At the HSE level, NiCuCd2Zn2 in Amm2 shows a computed band gap of 0.00 eV.
At the r2SCAN+U level, triclinic Cs2NiFeO4 in P-1 shows a computed band gap of 1.96 eV.
At the HSE level, Mg3VO4 in P2/m shows a computed band gap of 3.37 eV.
At the r²SCAN level, In2IrO5 in P2/m shows a computed band gap of 0.00 eV.
According to HSE, NaFeO2 in P213 has a computed band gap of 3.89 eV.
According to HSE, tetragonal GaGe2Bi in I-42d has a computed band gap of 0.00 eV.
According to r²SCAN, rhombohedral SrTeF6 in R-3 has a computed band gap of 3.93 eV.
As measured, V2O5 (orthorhombic alpha-V2O5, Pmmn) has an optical gap of 2.47 eV (powder, UV-Vis absorption). According to HSE, monoclinic V2O5 in Cc has a computed band gap of 2.97 eV.